## trigonal Ba₃SrNb₂O₉ [P-3m1, trigonal], Lu substituting for Ba (12-fold site), 1 out of 9
r2SCAN+D3(BJ)-ATM results
remark: doubtful: the cell's symmetry or starting geometry may have kept it from a lower structure
substitutional energy: 1.8 eV

## Li2CuAsS4 [I-42m], Zn substituting for Li, 1 in 8
DFT-LDA results
remark: doubtful: it includes the strain energy of another functional's geometry
substitutional energy: 1.1 eV

## orthorhombic TiNbWRu [Pmmm, orthorhombic]
mBEEF results
mean density of states in a window of roughly ±0.4 eV centred on EF: 0.605 states/eV per atom

## triclinic La₆GeAs₃S₂ [P-1, triclinic], neutral S self-interstitial, supercell size: 36 atoms
r²SCAN results
largest host-atom relaxation distance: 0.252 Å

## monoclinic Ag₃P₁₁ [Cm, monoclinic], Au substituting for Ag (site 3 of 3), 1 out of 6
vdW-DF-cx results
calculated largest gap near EF: 0.750 eV
calculated occupied-unoccupied gap: 0.750 eV

## 21R-SiC [R3m], Mn substituting for Si (site 1 of 7), 3.57% Mn
GGA-PBEsol results
cell spin magnetic moment: 3 μB
maximum spin magnetic moment on a single atom: 2.405 μB

## monoclinic Ca₃Pd₇Ag₂ [C2/m, monoclinic]
TM results
mean density of states in a window of roughly ±0.4 eV centred on EF: 0.486 states/eV per atom

## monoclinic Pb₃Sn₃Se₂Te₄ [Cm, monoclinic]
rev-vdW-DF2 results
remark: doubtful: the result may owe much to the strain of another method's geometry
calculated largest gap near EF: 0.438 eV
calculated occupied-unoccupied gap: 0.438 eV

## monoclinic Hf₆C₃O₂ [C2/m, monoclinic]
r²SCAN results
Debye temperature (elastic): 435.6 K

## tetragonal Sr₂Ni₄SnSb₃ [P-4m2, tetragonal], neutral Sb-site vacancy (4-fold site), 30-atom host supercell, chemical potentials taken from the elemental phases
vdW-DF-cx results
remark: doubtful: it includes the strain energy of another functional's geometry
defect formation enthalpy ΔHf: 2.3 eV

## tetragonal ScFe₄P₂ [P4₂/mnm, tetragonal], (100) facet, film thickness 10.2 Å
HISS results
mean density of states in a window of roughly ±0.2 eV centred on EF: 0.247 states/eV per atom
spin polarization ratio near the Fermi energy: -7.72 %
maximum spin magnetic moment on a single atom: 3.104 μB

## orthorhombic La₂ZrO₅ [Cmcm, orthorhombic]
HSE results
cell parameter a: 4.209 Å
cell length b: 11.96 Å
c: 11.18 Å

## tetragonal SrMg₂Sn₂ [P4/nmm, tetragonal]
r2SCAN+rVV10 results
calculated band gap: 0.0 eV

## rhombohedral CaMgAu₂ [R-3m, rhombohedral], (11-20) facet, film thickness 4.7 Å
GGA-PBEsol results
mean density of states in a window of roughly ±0.2 eV centred on EF: 0.401 states/eV per atom

## monoclinic Y₆BiSe₅ [C2/m, monoclinic], (010) facet, film thickness 18.4 Å
HSE results
mean density of states in a window of roughly ±0.2 eV centred on EF: 0.363 states/eV per atom

## tetragonal Fr₄OCl₂ [I4/mmm, tetragonal], (100) facet, film thickness 5.8 Å
r2SCAN+D4 results
VBM depth below vacuum: 2.2 eV

## CdZn3Se4 [Amm2]
HSE results
calculated largest gap near EF: 1.988 eV
calculated occupied-unoccupied gap: 1.988 eV
lab value: CdZn3Se4 (alloy, F-43m): band gap 2.46 eV (film, 15 K, photoluminescence)

## KTaO3 [C2/c], (110) surface, 7.8 Å film
GGA-PBEsol results
EA: 1.7 eV

## Sr5Ga2 [C2/c], (001) surface, 8.1 Å film
GGA-PBEsol results
vacuum work function: 2.8 eV

## rhombohedral BaAuZnIn [R3m, rhombohedral]
HSE results
mean density of states in a window of roughly ±0.4 eV centred on EF: 0.568 states/eV per atom

## orthorhombic SnGeSi [Imma, orthorhombic], (010) facet, H-terminated 4.2 Å slab
GAM results
EA: 3.4 eV

## monoclinic ScPtAg [P2₁/m, monoclinic]
HSE12+SOC results
calculated band gap: 0.0 eV

## monoclinic TiInAl₂N₄ [Pm, monoclinic]
GGA-PBEsol results
crystallographic density Dx: 4.664 g cm⁻³
average nearest-neighbour interatomic distance: 1.939 Å
mean interatomic distance between titanium and its 4 nearest neighbouring atoms: 1.971 Å
mean interatomic distance between indium and its 4 nearest neighbouring atoms: 2.155 Å

## monoclinic PdAu₂Sn₂Sb₂ [C2/m, monoclinic], (110) facet, film thickness 7.9 Å
AM05 results
mean density of states in a window of roughly ±0.2 eV centred on EF: 0.361 states/eV per atom

## orthorhombic Ca₂Ni₄AlSi₃ [C222, orthorhombic], Sb substituting for Si (4-fold site), 1 out of 9
DFT-LDA results
remark: doubtful: it includes the strain energy of another functional's geometry
substitutional energy: 0.6 eV

## tetragonal La₁₄InSn [P4/mmm, tetragonal], neutral La-site vacancy (site 2 of 5), 32-atom host supercell, chemical potentials taken from the elemental phases
TM results
remark: doubtful: it includes the strain energy of another functional's geometry
defect formation enthalpy ΔHf: 1.7 eV

## monoclinic Na₂CdSnO₄ [P2/m, monoclinic], neutral Na-site vacancy (site 1 of 2), supercell size: 32 atoms
HSE results
calculated largest gap near EF: 2.471 eV
calculated occupied-unoccupied gap: 0.039 eV
cell spin magnetic moment: 1 μB
maximum spin magnetic moment on a single atom: 0.144 μB

## orthorhombic YRuSn₂ [Cmcm, orthorhombic], (001) facet, film thickness 7.4 Å
GGA-PBEsol results
surface formation energy: 1.3 J/m²

## tetragonal Ag₂CdSiS₄ [I-42m, tetragonal], (100) facet, film thickness 13.8 Å
HSE results
calculated Eg^dir: 1.708 eV
lab value: bulk Ag2CdSiS4 (Pmn21): band gap 2.56 eV (powder, diffuse reflectance)

## monoclinic Ti₅TaN₆ [C2/m, monoclinic], (010) facet, film thickness 4.5 Å
HSE results
calculated band gap: 0.0 eV

## TiTaNb2N4 [P4mm], neutral Ti vacancy, 32-atom cell
r²SCAN results
mean density of states in a window of roughly ±0.4 eV centred on EF: 0.369 states/eV per atom

## rhombohedral VZn₃Ga₃ [R-3m, rhombohedral]
HSE results
mean density of states in a window of roughly ±0.4 eV centred on EF: 0.229 states/eV per atom